Computed values

According to GGA-PBEsol, Ag₂SiS₃ (No. 36) has a V/N of 20.5 Å³/atom.

According to GGA-PBEsol, NbIr3AlSi (I4/mmm) has a V/N of 13.9 Å³/atom.

According to r²SCAN, magnesium sulphate (No. 216) has a V/N of 19.6 Å³/atom. Experiment gives MgSO4 (Pnma) a volume of 11.39 Å³/atom (300 K, diffraction).

According to r²SCAN, TiSi₃O₈ (No. 71) has a V/N of 8.5 Å³/atom.

At the GGA-PBEsol level, Heusler Co2FeGe (Fm-3m) shows a V/N of 11.3 Å³/atom.

According to GGA-PBEsol, Sc₂AlN₃ (No. 11) has a V/N of 10.2 Å³/atom.

At the HSE level, KVCl6 (F-43m) shows a V/N of 30.4 Å³/atom.

According to PET-OMAD-S (machine-learned potential), MgHf₄In₅ (No. 123) has a V/N of 21.1 Å³/atom.

At the PET-MAD-S 1.6+D3(BJ) (machine-learned potential) level, Sb₆S₄Te₅ (No. 12) shows a V/N of 29.0 Å³/atom.

According to GGA-PBEsol, Ti4TaRu5 (P4/mmm) has a V/N of 14.4 Å³/atom.

According to GGA-PBEsol, Rh₂Co (No. 164) has a V/N of 12.6 Å³/atom.

According to r²SCAN, MnTiVS4 (Cm) (remark: doubtful) has a V/N of 18.0 Å³/atom.

According to EAM (force field), Au₈Ag₃ (No. 12) has a V/N of 16.8 Å³/atom.

According to MACE-MPA-0 (machine-learned potential), hexagonal Gd2O2S (P-3m1) has a V/N of 17.3 Å³/atom. Measurements on it find a volume of 17.12 Å³/atom (diffraction).

According to HSE, ZrTi₂WC₄ (No. 12) has a V/N of 10.7 Å³/atom.

At the HSE level, Y₃LuSc₄In₂N₁₀ (No. 5) shows a V/N of 12.8 Å³/atom.